[PET-OMat-S (machine-learned potential)] In2Ga2Al3As7 (indium gallium aluminum arsenide) (space group R3m): volume = 25.3 A^3/atom
[HSE06] BaSrLaRuO6 (space group R3), +3% strain applied along the [11-20] axis (remark: not the ground state): volume = 15.2 A^3/atom
[r2SCAN] RbNaAuBi intermetallic (space group Ama2): volume = 34.0 A^3/atom
[AM05] Cs3Rb3H3Br2Cl (space group Cm): volume = 37.6 A^3/atom
[r2SCAN] LaPdAs (space group I41md): volume = 22.8 A^3/atom
[r2SCAN] LuScGe2O7 (space group C2): volume = 12.9 A^3/atom
[r2SCAN] IrRu3 (space group Pm-3m): volume = 13.7 A^3/atom
[SCAN+rVV10] AgInSnTe2Se2 (space group P1): volume = 30.9 A^3/atom
[r2SCAN] ordered Mg0.5Zn0.5Se (space group P-4m2), external pressure of 2 GPa: volume = 23.7 A^3/atom
[PBEsol] anti-NiAs-type NbN, +1.6% strain applied along the [0001] axis: volume = 10.5 A^3/atom [expt.: unstrained NbN (P63/mmc): volume 10.55 Å³/atom (diffraction)]
[PET-OMAD-S (machine-learned potential)] ordered GaP0.4As0.4Sb0.2 (space group Imm2): volume = 22.6 A^3/atom
[MS0] CaZrSb2 (space group R3m): volume = 28.5 A^3/atom
[PBEsol+D3(BJ)] wurtzite ZnTe (space group P63mc): volume = 27.8 A^3/atom [expt.: volume 27.59 Å³/atom (diffraction)]
[SevenNet-l3i5 (machine-learned potential)] Ca3SeC3 (space group Cmmm): volume = 21.1 A^3/atom
[r2SCAN+D3(BJ)-ATM+SOC] CsK2BiO4 (cesium potassium bismuth oxide) (space group I-42m), external pressure of 5 GPa: volume = 19.6 A^3/atom
[non-SCC DFTB (tight binding)] SiC (space group I2_12_12_1), -0.5% isotropic strain within the (001) plane: volume = 12.1 A^3/atom [expt.: unstrained SiC (R3m): volume 10.36 Å³/atom (diffraction)]
[HSE06] ordered Na0.5Li0.5AuF4 (space group C2/m), +2.4% isotropic strain within the (001) plane: volume = 15.3 A^3/atom
[HSE12s] MoPt2Cu (space group P4/mmm): volume = 14.2 A^3/atom
[HSE06+D3(BJ)] SnZr2S3Se3 (space group P3m1): volume = 22.8 A^3/atom
[HSE06+D3(BJ)] H2InIBr4 (space group P1): volume = 29.5 A^3/atom
[HSE12s] SrMgTiPt2 intermetallic (space group I-4m2): volume = 21.1 A^3/atom
[EAM (force field)] Ta3Cu intermetallic (space group P4/mmm): volume = 16.5 A^3/atom
[PBEsol] ordered Mg0.25Cd0.75S (space group P3m1): volume = 24.2 A^3/atom
[MACE-MPA-0 (machine-learned potential)] Ti2Zr2N3 (titanium zirconium nitride) (space group C2/m): volume = 12.3 A^3/atom
[WC] ordered KLi2As0.5Sb0.5 (space group Pmm2): volume = 25.1 A^3/atom
[AM05] FeP (iron phosphide) (space group Cmcm): volume = 10.7 A^3/atom [expt.: FeP (Pna21): volume 11.65 Å³/atom (diffraction)]
[LDA] LiGaSe2 (space group I-42d): volume = 22.4 A^3/atom [expt.: LiGaSe2 (Pna21): volume 22.98 Å³/atom (diffraction)]
[BEEF-vdW] wurtzite CdSe, +0.5% isotropic strain within the (10-10) plane: volume = 30.7 A^3/atom [expt.: unstrained CdSe (P63mc): volume 28.05 Å³/atom (diffraction)]
[HISS] GaBiTe2 (gallium bismuth telluride) (space group C2/m): volume = 31.1 A^3/atom
[MS-PBEl] Zr2Ta3Ir intermetallic (space group R-3m): volume = 19.1 A^3/atom
[PET-OMat-S (machine-learned potential)] MgCu2GeSe4 (space group I-42m): volume = 23.3 A^3/atom
[PBEsol] TaNb2P5 (tantalum niobium phosphide) (space group Cmc2_1): volume = 17.1 A^3/atom